When rhombohedral ordered MgSe0.5Te0.5 in R-3m, #166 is calculated with Hartree-Fock, the calculated smallest valence-to-conduction band gap at the same k-point is 7.671 eV.

When orthorhombic Ti3MoSi2 (titanium molybdenum silicide) in Fmm2, #42 (+2% axial strain in the [010] direction) is calculated with MACE-MPA-0 (machine-learned potential), the minimum optical phonon frequency ω_min at the Γ point (imaginary modes negative) is 104.2 cm⁻¹.

We ran DSH on Sb2Ge2O7 in C2/m (at 12 GPa) and found that its calculated smallest valence-to-conduction band gap at the same k-point is 3.193 eV.

When tetragonal Ag2CdSiSe4 in I-42m, #121 is calculated with LDA, the enthalpy of formation is -0.29 eV/atom.

We ran r2SCAN+D3(BJ) on trigonal Ti3S2Se4 in P3m1, #156 (+1% (0001) biaxial strain, out-of-plane dimension fixed) and found that its calculated energy band gap is 0.00 eV.

We ran r²SCAN on ScAl5N6 in P31m and found that its mean atomic volume is 11.0 A^3/atom.

We ran PBEsol on cubic HgNi intermetallic in Pm-3m, #221 (-0.75% equibiaxial strain in (001)) and found that its electronic DOS in a window of about ±0.2 eV centered on the Fermi energy is 0.613 states/eV per atom, its mean Fermi velocity ⟨v_F⟩ is 5.412 10⁵ m/s, its strain energy E_s is 0.166 meV per atom and its avg. in-plane stress (+ = tension) is -0.288 GPa.

When tetragonal LaInAl2N4 (lanthanum indium aluminum nitride) in I-4, #82 is calculated with LDA, the mean atomic volume is 13.2 A^3/atom.

We ran HISS+SOC on trigonal SnGe3Si8 in P3m1, #156 and found that its calculated energy band gap is 0.55 eV.

When ReAlGe in P4/nmm (on the lattice of ReAlSi) is calculated with GW (G₀W₀@r2SCAN), the calculated energy band gap is 0.25 eV.

We ran r2SCAN+D3(BJ) on triclinic TlIn3H4O4 in P1, #1 and found that its harmonic average of the effective mass of holes over crystal directions is 3.104 m_e.

We ran PBEsol on tetragonal BaSr2SnO (barium strontium tin oxide) in P4/mmm, #123 and found that its K_0 is 46 GPa.

When orthorhombic CuAl intermetallic in Cmme, #67 is calculated with r2SCAN+SOC (remark: doubtful), the electronic DOS in a window of about ±0.2 eV centered on the Fermi energy is 0.234 states/eV per atom.

We ran r2SCAN+D3(BJ)-ATM on α-cristobalite GeO2 (+2.25% axial strain in the [100] direction) and found that its minimum optical phonon frequency ω_min at the Γ point (imaginary modes negative) is 71.82 cm⁻¹, its one-third of the trace of the high-frequency dielectric tensor is 2.800 and its directionally averaged long-wavelength refractive index is 1.673. Experimentally, unstrained GeO2 (P42/mnm) has an electronic permittivity of 4.1 (in the basal plane). Experimentally, unstrained GeO2 (amorphous) has a refractive index of 1.606 (fused).

When rhombohedral GeCdZn5Se7 in R3m, #160 is calculated with PBEsol, the mean atomic volume is 24.1 A^3/atom.

We ran LDA on cubic InAlO3 (indium aluminum oxide) in Pm-3m, #221 and found that its mean atomic volume is 9.6 A^3/atom.

We ran LDA on ZrCuSn in P63/mmc and found that its electronic DOS in a window of about ±0.2 eV centered on the Fermi energy is 0.394 states/eV per atom.

We ran PBEsol on tetragonal Sr2GeO4 in I4/mmm, #139 and found that its low-frequency dielectric constant is 16.9.

When ZrPt3S3Se5 in Pm is calculated with rVV10, the K_0 is 42 GPa.

We ran PBEsol on cubic La3GaO (lanthanum gallium oxide) in Pm-3m, #221 and found that its mean atomic volume is 24.1 A^3/atom.

When orthorhombic TiO2 (titanium oxide) in Pna2_1, #33 (-1% axial strain in the [010] direction) is calculated with r²SCAN, the calculated energy band gap is 3.78 eV. In the lab, unstrained TiO2 (phase not stated) shows a band gap of 3.05 eV (above 800 K).

When Rb2LiBi in Cmcm is calculated with r²SCAN, the calculated energy band gap is 0.76 eV.

When W2Cu3Zn in P4/mmm is calculated with HSE06, the electronic DOS in a window of about ±0.2 eV centered on the Fermi energy is 0.338 states/eV per atom.

When HfNb2VC4 in P4/mmm is calculated with PBEsol (remark: without LO-TO splitting), the highest-frequency Γ mode without LO–TO splitting is 687 cm⁻¹.

We ran PBEsol on monoclinic Li2Ga2SeTe3 in C2, #5 (remark: doubtful) and found that its electron effective mass m* is 0.23 m_e.

We ran r2SCAN+SOC on PdF3 in R-3c (+3.6% shear strain between [1-100] and [11-20]) and found that its electronic DOS in a window of about ±0.2 eV centered on the Fermi energy is 0.553 states/eV per atom.

When triclinic Pd3Nb2O8 (palladium niobium oxide) in P-1, #2 (fixed Cu3Nb2O8 cell) is calculated with r²SCAN, the minimum optical phonon frequency ω_min at the Γ point (imaginary modes negative) is 103.6 cm⁻¹.

We ran N12-SX on cubic BaF2 in Fm-3m (started as C2/m) (remark: doubtful: it includes the strain energy of another functional's geometry) and found that its energy relative to the fluorite phase is 0.01 meV per atom.

We ran PBEsol+DMFT on orthorhombic MnCo2Pb3 intermetallic in Cmmm, #65 and found that its largest paramagnetic-state d-shell local moment at long times is 3.416 Bohr magnetons and its largest instantaneous d-shell magnetic moment is 3.578 Bohr magnetons.

We ran TASK on CuInS2 in I-42d (on the lattice of CuInSe2) and found that its calculated energy band gap is 0.38 eV. Measurements on unstrained CuInS2 (chalcopyrite, I-42d) find a band gap of 1.53 eV.

When orthorhombic CuO (copper oxide) in Pnma, #62 is calculated with LDA, the mean atomic volume is 9.2 A^3/atom. In experiments on CuO (C2/c), the volume is 10.13 Å³/atom (diffraction).

When rhombohedral Y3AlSb4 (yttrium aluminum antimonide) in R3m, #160 is calculated with PBEsol (remark: doubtful), the harmonic average of the effective mass of holes over crystal directions is 1.136 m_e.